We ran r2SCAN+U on tetragonal Ba3O5V (I4/mcm) and found that its V/N is 17.4 Å³ per atom. When Cu2PtSe6 (Pnnm) is calculated with r2SCAN meta-GGA, the ΔH_f is -0.20 eV per atom. When monoclinic F6InKRb2 (P21/c) is calculated with r2SCAN meta-GGA, the ρ is 3.89 g cm⁻³, the decomposition energy ΔE_d (compound minus competing phases) is -14 meV per atom and the cohesive energy per atom is 4.00 eV per atom. When tetragonal GaLiS2 (I-42d) is calculated with G₀W₀@r2SCAN, before the exciton, the calculated fundamental gap from G0W0 without electron–hole interaction is 4.98 eV. When NaAgCrO4 (I-4) is calculated with DFT (PBE), the ρ is 3.25 g cm⁻³ and the cohesive energy per atom is 4.40 eV per atom. We ran r2SCAN meta-GGA on rhombohedral GdNaTe2 (R-3m) and found that its V/N is 32.3 Å³ per atom. When orthorhombic AuGd (Immm) is calculated with r2SCAN meta-GGA, the V/N is 24.4 Å³ per atom. Experiment gives AuGd (Pm-3m) a volume of 23.19 Å³/atom (diffraction). We ran DFT (PBEsol) on NaVWO6 (Cm) and found that its ΔH_f is -2.26 eV per atom.